Computed values

r²SCAN+rVV10 gives Tl$_{9}$CeTe$_{6}$ (space group I4/m, #87) an energy of formation of -0.58 eV per atom.
r²SCAN+rVV10 gives RbInTe (space group Cmcm, #63) a states at Fermi level with spin-orbit coupling of 0.03 per eV per atom.
DFT-r2SCAN predicts that CuGaZrS$_{3}$ (space group Cmcm, #63) has a mean electron mass of 0.79 electron masses.
r²SCAN+rVV10 predicts that C$_{14}$H$_{14}$CoO$_{7}$ (space group C2/c, #15) has an energy above hull of 128 meV/atom, a cohesive energy of 5.09 eV/atom and a density of 1.81 g/cm³.
r²SCAN+rVV10 gives Ag$_{2}$SnSe$_{3}$ (space group Fdd2, #43) a band centre from the valence band top (filled shells, Se 4p) of -2.97 eV.
r²SCAN+rVV10 gives indium(III) telluride (In$_{2}$Te$_{3}$) (space group Cm, #8) a volume of 33.1 Å³ per atom. When In2Te3 (F-43m) is measured, the volume is 35.18 Å³/atom (diffraction).
r²SCAN shifted to the HSE06 gap gives RbVO(SO$_{4}$)$_{2}$ (space group P2$_{1}$2$_{1}$2$_{1}$, #19) a refractive index at long wavelengths of 1.79, an electronic permittivity of 3.19, a refractive index at 589 nm of 1.85, a birefringence at long wavelengths of 0.084, a birefringence at 589 nm of 0.142 and a Abbe number of 14.
DFT-r2SCAN predicts that SmNiSb$_{2}$ (space group P4/nmm, #129) has a reflectance (450 nm) of 51 %, a reflectance (550 nm) of 42 %, a reflectance (633 nm) of 48 % and a reflectance (650 nm) of 50 %.